DFT results

DFT-r2SCAN gives WPtNi (I4mm) an atomic volume of 13.8 Å^3/atom. DFT-r2SCAN predicts that a copper molybdate-III(100) slab (P-1) (film 9.3 angstroms in thickness) (remark: not the ground state) has an ionization potential of 5.33 eV. DFT (LDA) gives Cr3Si-type triniobium aluminide an electronic density of states near the Fermi level (within about 0.4 eV) of 1.315 states/eV per atom. optB86b-vdW gives Re replacing Al in 2H delafossite silver aluminate (on 1 of 8 sublattice sites) (remark: doubtful: the moment doesn't fit the electron count, so bands are partly filled on this k-mesh) a net spin magnetic moment per cell of 2.419 Bohr magnetons and a largest on-site spin moment of 2.046 Bohr magnetons. DFT-r2SCAN predicts that V3Rh2 (I4/mmm) has an electronic density of states near the Fermi level (within about 0.2 eV) of 1.105 states/eV per atom. N12-SX predicts that a free-standing 2D crystal of RhPoAt (C2/m) (number of layers: 1) has an ionization potential of 4.74 eV. DFT-r2SCAN predicts that the (001) surface of Ba4TeI4 (C2/m) (10.3 Å film) has an average nearest-neighbor distance of 3.407 Å, a height difference between the highest and lowest nuclei in the film of 8.428 Å and a minimum interatomic distance of 3.308 Å. DFT-r2SCAN predicts that BeSiAs2 (Pmn21) has a calculated density of 4.071 g cm⁻³, an average nearest-neighbor distance of 2.272 Å, a unit-cell parameter a of 3.788 Å, a lattice parameter b of 7.557 Å, a cell length c of 5.327 Å and an As–neighbour distance averaged over the 4 closest atoms of 2.318 Å. DFT-r2SCAN gives Pb substituting for Al in Fe6GaAl (P4/mmm) (1 in 4) an electronic density of states near the Fermi level (within about 0.4 eV) of 0.466 states/eV per atom, a spin polarization near E_F of -33.72 %, a net spin magnetic moment per cell of 58.51 Bohr magnetons and a largest on-site spin moment of 2.623 Bohr magnetons. DFT-HSE06 predicts that a neutral Mg vacancy (site 1 of 3) in Mg3CdZn2Se6 (Cm) (36-atom cell, from the pure elements) (remark: doubtful: it includes the strain energy of another functional's geometry) has an energy of formation of 5.79 eV. SevenNet-0 (machine-learned potential) gives a neutral Ag vacancy (site 3 of 7) in Ag14GaGe (Amm2) (32-atom cell, from the pure elements) an energy of formation of 0.63 eV. DFT-PBEsol predicts that a ScCuIn(11-20) slab (P63/mmc) (film 4.5 angstroms in thickness) has an electronic density of states near the Fermi level (within about 0.2 eV) of 1.242 states/eV per atom. HISS gives Sn3Ge2S5Se5 (Cm) a calculated band gap of 1.20 eV. When bulk Mg3N2 (Ia-3) is measured, the band gap is 2.8 eV. DFT (LDA) gives a magnesium nitride(10-10) slab (P63/mmc) (film 6.0 angstroms in thickness) a calculated band gap of 0.55 eV. mTASK gives C substituting for Ge in Bi2Ge3O9 (P63/m) (1 in 6) a calculated maximum bandgap in the neighbourhood of the Fermi energy of 4.974 eV and a calculated E_gap (HOMO-LUMO) of 4.974 eV. r2SCAN+D3(BJ) gives Ir5ZnAl4 (P4/mmm) an atomic volume of 13.2 Å^3/atom.